When chalcopyrite zinc germanium phosphide is calculated with AM05 (remark: without LO-TO splitting), the highest optical phonon frequency at Γ is 385 cm⁻¹. When it is measured, the highest zone-centre phonon is 399 cm⁻¹ (optical phonon spectroscopy). When potassium gadolinium fluoride (K₃GdF₆) (P2₁/c, #14) is calculated with DFT (LDA) (remark: without LO-TO splitting), the highest optical phonon frequency at Γ is 475 cm⁻¹. We ran r2SCAN+rVV10, harmonic on m-gallium telluride (remark: without LO-TO splitting) and found that its highest optical phonon frequency at Γ is 285 cm⁻¹. In the lab, it shows a highest zone-centre phonon of 284 cm⁻¹ (Raman scattering). We ran revTPSS on CdI2-type zirconium diselenide (remark: without LO-TO splitting) and found that its highest optical phonon frequency at Γ is 249 cm⁻¹.